When Na$_2$Mg$_2$PSb (P4mm) is calculated with TPSS, the mean atomic volume is 25 Å^3/atom.
As measured, Sc2O2S (P63/mmc) has a volume of 13.43 Å³/atom (diffraction). We ran LDA on scandium oxysulphide (Immm) and found that its mean atomic volume is 15 Å^3/atom.